crystal	symmetry	system	method	remark	result	expt.
potassium perrhenate (KReO4)	I4_1/amd, no. 141	-	r²SCAN	-	shear modulus 6 GPa; Young's modulus 16 GPa	-
TmCuO3	Pnma	-	r2SCAN+U+rVV10 with independent particles and r2SCAN+U+rVV10's gap, where absorption reaches 1 per μm	by direct transitions alone, 0.09 eV above the indirect gap	photon energy at which absorption reaches 1 per μm 1.26 eV	-
CrTi2VO5N	P1, no. 1	-	r²SCAN	-	bulk modulus 222 GPa	-
Co4SiP3	Pm	-	r²SCAN	-	bulk modulus 209 GPa	-
Fe2O3	C2/m	-	r2SCAN+U	-	volume 11.9 Å³ per atom	Fe2O3 (R-3c): volume = 10.04 Å³/atom (diffraction)
ScIr3B	P-6m2	-	r²SCAN	-	net moment 0.00 μB per atom	-
CrTaO4	P2/m	-	r2SCAN+U	-	largest atomic moment 2.45 μB; magnetisation 0.00 T; lead of parallel spins over the best other order -4.1 meV per magnetic atom	-
Ti6Al4C7	P-6m2, no. 187	-	r²SCAN	-	shear modulus 148 GPa; Young's modulus 353 GPa	-
GeSi3	P-4m2	-	DD-RSH-CAM with spin-orbit coupling	-	calculated excess of the least direct gap over the band gap by DD-RSH-CAM 0.25 eV	-
Zr2OsPtSb2	I-42d, no. 122	(213) face	r²SCAN	may be polar	surface energy 1.84 J/m²	-
chalcopyrite lithium aluminum telluride	-	temperature: 300	r2SCAN+rVV10	-	lattice thermal conductivity along c at 300 K by the Boltzmann equation in r2SCAN 7.51 W/(m K)	-
InGaSe3	Cmc21	bands: hse06, direction: fastest, kelvin: 300, field: 100, length: 50	ensemble Monte Carlo (on r2SCAN's valleys corrected by HSE06)	-	maximum drift velocity of electrons 1.14 10⁷ cm/s; field at which electrons reach 90% of their maximum velocity 26 kV/cm; field at the electrons' peak velocity 37 kV/cm; fall of the electrons' velocity between the field of its maximum and twice that field 25 %; drift velocity of electrons at 100 kV/cm 0.72 10⁷ cm/s; mean energy of electrons at 100 kV/cm 0.447 eV	-